1. IrWO₅ (Amm2, #38): r2SCAN a-axis length 3.759 angstrom, b-axis lattice constant 3.921 angstrom, length of lattice vector c 12.34 angstrom, density ρ 8.324 g/cc, average nearest-neighbor distance 1.886 angstrom, shortest O–neighbor distance in the first coordination shell 1.780 angstrom
2. NbPbS2 (P63/mmc): PBE+SOC (remark: doubtful: it includes the strain energy of another functional's geometry) E_form -0.84 eV atom⁻¹
3. α-cristobalite SiO2 (P41212), -1% biaxial strain in the (100) plane: PBEsol (remark: without LO-TO splitting) ω_max(Γ) 1182 cm^-1 [lab value: unstrained SiO2 (P41212): highest zone-centre phonon 1196 cm⁻¹ (powder, infrared spectroscopy)]
4. Sr2HfTiO6 (Amm2), -3% biaxial strain in the (001) plane, other dimensions held: SevenNet-0 (machine-learned potential) strain energy 28.86 meV/atom, direction-averaged in-plane stress σ_ip (positive for tension) -12.30 GPa